DFT results

Formula, Space group, System, Theory, Remark, Result, experimental value
HgGa4Sb4Te, R3m, -, DFT-LDA, doubtful: it includes the strain energy of another functional's geometry, formation energy -0.14 eV per atom, -
CuAu-ordered CuInS₂, -, "Si_S defect, 1 in every 16 substituted", HSE06 hybrid DFT, -, calculated widest gap near the Fermi level 0.643 eV; calculated gap between filled and empty levels 0.643 eV, "undoped CuInS2 (chalcopyrite, I-42d): band gap = 1.53 eV (300 K)"
chalcopyrite CdSiAs₂, -, -, HSE06 hybrid DFT, -, shear modulus (Hill average) 35.96 GPa; Young's modulus (Hill average) 92.06 GPa; elastic constant C11 107.0 GPa; elastic constant C12 50.30 GPa; elastic constant C13 55.44 GPa; elastic constant C33 92.65 GPa, -
ordered Cd₀.₅Hg₀.₅S, Pmc2₁, "(010) surface plane, slab thickness = 7.2 Å", r²SCAN+rVV10, -, ionization energy 6.05 eV, -
δ′-NbN, P63/mmc, "Ga substituting for Nb, 1 in 24", r2SCAN meta-GGA, -, density of states within about 0.4 eV of the Fermi level 0.238 states/eV per atom, -
Ta₂Co₆B, Fm3̄m, -, SOGGA, -, magnetic moment 0.09 μB per atom, -
Ti4TaRu, C2/m, "(010) surface, 6.7 Å film", r2SCAN meta-GGA, -, mean distance to the nearest neighbour 2.583 Å; distance between the film's outermost nuclei 4.521 Å; shortest distance between two atoms 2.526 Å, -
Sc₂Se, Pnma, -, r²SCAN+D3(BJ)-ATM, -, formation energy -1.20 eV per atom, -
Pd₂CuIn, I4/mmm, "(100) surface plane, slab thickness = 8.1 Å", HSE06 hybrid DFT, doubtful: it includes the strain energy of another functional's geometry, surface energy 1.32 J/m², -
LaCrCl₆, Fm3̄m, -, r²SCAN+rVV10, -, formation energy -2.00 eV per atom, -
BaIn₄Sb₂, C2/m, "(010) surface plane, slab thickness = 10.2 Å", GGA-PBEsol, -, surface energy 0.44 J/m², -
Ca₂MnWO₆, P2₁/c, "Va_O⁰ defect (next to 1 Ca, 1 Mn and 1 W), 40-atom supercell", r²SCAN+rVV10, "not the ground state; doubtful: the cells may be in different spin or electronic states, so their differences needn't come from the stated change", net spin moment of the cell 20 μB, -
RuPdP, F4̄3m, "(110) surface plane, slab thickness = 9.8 Å", r2SCAN meta-GGA, -, work function 4.73 eV, -
SrMoO₄, Cmcm, -, HSE06 hybrid DFT, -, volume 16.8 Å³ per atom, SrMoO4 (I41/a): volume = 14.71 Å³/atom (diffraction)
LuCo2Ge2, I4/mmm, "(100) surface, 5.8 Å film", r2SCAN meta-GGA, -, mean distance to the nearest neighbour 2.402 Å; distance between the film's outermost nuclei 4.141 Å; shortest distance between two atoms 2.223 Å, -
TiAl3, R-3m, "neutral Ti vacancy, 36-atom cell, Ti-rich", HSE06 hybrid DFT, doubtful: it includes the strain energy of another functional's geometry, formation energy 2.64 eV, -